DFT results

the (112̄0) ordered Ga₀.₅Al₀.₅N surface (P3m1, trigonal) (7.9 Å film) was studied in GGA-PBEsol, where its ionisation energy equals 5.76 eV.

The (110) surface of fluorite-type LuH2 (Fm-3m) (10.6 Å film) was studied in GGA-PBE, where its surface energy per unit area equals 1.24 J m⁻².

Within r²SCAN, a sheet of TiPtSe3Te (Cm) (4 layers) (remark: doubtful) is found to have a WF of 4.62 eV.

Neutral As(Ga) in InGaAlAs₃ (P3m1, trigonal) (24-atom cell, from the pure elements) was studied in SevenNet-l3i5 (machine-learned potential), where its defect formation energy equals 1.19 eV.

Within GGA-PBEsol, neutral V(K) in body-centered cubic K (32-atom cell, from the pure elements) is found to have a defect formation energy of 0.33 eV. Experimentally, K (bcc, Im-3m) has a vacancy formation energy of 0.34 eV.

A neutral Nb vacancy in Nb2CAs MAX phase (P63/mmc) (32-atom cell) was studied in r²SCAN, where its mean outward relaxation of the nearest neighbours around the defect equals -0.011 Å and its maximum atomic displacement in the host lattice equals 0.093 Å.

Within PW91, a (100) film of AlSb (about 14 Å thick) (remark: doubtful) is found to have a DOS near EF (about ±0.2 eV) of 0.406 states/eV per atom.

Neutral Liᵢ in LiAsSe₂ (C2/m, monoclinic) (32-atom cell) was studied in r²SCAN, where its maximum atomic displacement in the host lattice equals 0.352 Å.

Within HSE03, neutral V(Ge) (site 2 of 2) in HfGe₂SiO₈ (P2, monoclinic) (24-atom cell) is found to have a computed maximum bandgap in the neighbourhood of the Fermi energy of 2.252 eV, a computed gap between the highest occupied and lowest unoccupied levels of 0.191 eV, a net spin magnetisation per cell of 4 Bohr magnetons and a largest local magnetic moment (spin contribution) of 0.704 Bohr magnetons.

The (11-20) surface of TaWC (P3m1) (6.1 Å film) was studied in GGA-PBEsol, where its WF equals 4.07 eV.

Within rVV10, Nb(W) (site 2 of 4) in ordered WSe₀.₂₅Te₁.₇₅ (P3m1, trigonal) (1 in 12) is found to have a computed gap between the highest occupied and lowest unoccupied levels of 0.000 eV and a computed maximum bandgap in the neighbourhood of the Fermi energy of 0.212 eV.

The (0001) surface of alpha-Ga2O3 (R-3c) (9.0 Å film) was studied in HSE06@PBE, where its ionisation energy equals 8.28 eV.

S substituting for Br (site 4 of 12) in NaLiNb2Br12 (Pc) (1 in 24) was studied in PBE+D3(BJ), where its net spin magnetisation per cell equals 1 Bohr magnetons and its largest local magnetic moment (spin contribution) equals 0.314 Bohr magnetons.

Within r2SCAN+D3(BJ), Cl substituting for Se (site 1 of 4) in WMoS2Se2 (Pm) (25% Cl) is found to have a lattice constant a of 5.541 Å, a lattice parameter b of 3.210 Å, a cell parameter along the c axis of 12.80 Å, a ⟨dNN⟩ (dopant site, 3-fold coordination) of 2.538 Å and a relative variation of the volume per atom of -1.184 %.

Within GGA-PBE, the (112̄0) wurtzite CdTe surface (9.4 Å film) is found to have a computed band-gap energy of 1.57 eV. When CdTe (P63mc) is measured, the band gap is 1.47 eV (film, UV-Vis absorption).

Within GGA-PBE, a (001) film of In (about 7 Å thick) is found to have a WF of 4.11 eV.

Ga(Hg) in AgCuHgI₄ (P222, orthorhombic) (1 in 4) was studied in WC (remark: doubtful), where its net spin magnetisation per cell equals 0.453 Bohr magnetons and its largest local magnetic moment (spin contribution) equals 0.086 Bohr magnetons.

Within HSE06@PBE, the (001) beta-TaNO surface (P2₁/c, monoclinic) (10.3 Å film) is found to have an ionisation energy of 7.67 eV.

Within RPBE, O substituting for N (site 1 of 4) in HfTi2N3 (P-3m1) (16.7% O) is found to have a DOS near EF (about ±0.4 eV) of 0.424 states/eV per atom.

A two-dimensional (2D) nanosheet of Ta₂WS₆ was studied in GGA-PBEsol, where its WF equals 5.91 eV.

YIrAl (Imma, orthorhombic) was studied in GGA-PBE (remark: doubtful: it includes the strain energy of another functional's geometry), where its ΔHf equals -0.83 eV/atom.

The (0001) surface of 4H diamond (C) (12.4 Å film, hydrogen-capped) was studied in GGA-PBEsol, where its surface formation energy with respect to the bulk and H₂ molecules equals -0.994 J m⁻².

Within PBE+D3(BJ), the (110) CsCl-type AuMg surface (18.4 Å film) (remark: doubtful: it includes the strain energy of another functional's geometry) is found to have a surface energy per unit area of 1.31 J m⁻².

Within r²SCAN, the (101̄0) Cr₂GaC MAX phase surface (4.9 Å film) (remark: doubtful: it includes the strain energy of another functional's geometry) is found to have a surface energy per unit area of 2.27 J m⁻².